Calculated properties

Q: What does DFT (PBEsol) give for MgCu2-type LuAl$_{2}$?
A: The Poisson's ratio (Hill average) is 0.197, the longitudinal speed of sound in a polycrystal is 5.155 km/s, the transverse speed of sound in a polycrystal is 3.168 km/s and the elastic Debye temperature is 391.0 K.
Experimentally, it has a Debye temperature of 384 K (calorimetric, low-temperature heat capacity).

Q: What does r²SCAN+SOC give for CaZn$_{2}$Sb$_{2}$ [P-3m1, no. 164] (+2% biaxial strain in the (0001) plane)?
A: The computed band gap is 0.0 eV.
Experimentally, unstrained CaZn2Sb2 (P-3m1) has a band gap of 0.26 eV (polycrystal, thermal gap from the Seebeck maximum).

Q: What does PET-MAD-S 1.6 (machine-learned potential) give for TaNb2CN2 [P3m1]?
A: The elastic constant C44 is 157.8 GPa, the Poisson's ratio (Hill average) is 0.215, the longitudinal speed of sound in a polycrystal is 7.090 km/s, the transverse speed of sound in a polycrystal is 4.273 km/s and the elastic Debye temperature is 630.4 K.

Q: What does PBE+D3(BJ) give for cristobalite-type boron phosphate [I-4, no. 82] (remark: doubtful)?
A: The hole mass (harmonic mean over directions) is 3.696 m_e.